Simulation summary

## RbCo5S8 (space group C2/m)
DFT-r2SCAN results
ΔH_f: -0.60 eV per atom

## zinc-blende CdS (space group F-43m, no. 216)
DFT-r2SCAN results
ΔH_f: -0.81 eV per atom
experiment: formation enthalpy = -147.6 kJ/mol, or -0.7651 eV/atom (powder, 298 K, oxide melt drop solution calorimetry)

## Mg2GeO4 (space group Fd-3m), temperature: 300
Boltzmann equation in r²SCAN results
average κ_L at 300 K (BTE, r2SCAN): 34.28 W/m-K
lattice thermal conductivity along the least conductive direction at 300 K (r2SCAN): 34.3 W/m-K
lattice thermal conductivity anisotropy ratio κ_max/κ_min at 300 K (BTE, r2SCAN): 1.00
r2SCAN BTE mode-averaged phonon linewidth normalized by frequency at 300 K: 0.76 %
fractional contribution of intermode tunnelling to κ_ph at T = 300 K from the phonon Boltzmann equation in r2SCAN: 1.89 %

## B1 S1 (space group C2/m, no. 12), temperature: 300
Boltzmann equation in the hybrid HSE06+D3 results
average lattice thermal conductivity at 300 K from the Boltzmann transport equation (HSE06): 132.42 W/m-K
LTC in the most thermally resistive direction at 300 K from the phonon Boltzmann equation at the HSE06 level: 7.85 W/m-K
κ_ph anisotropy ratio (max/min, 300 K, HSE06-BTE): 33.48
HSE06-BTE average phonon linewidth normalized by frequency at 300 K: 0.26 %
wave-like tunneling fraction of κ_L at 300 K from the Boltzmann transport equation with HSE06: 0.08 %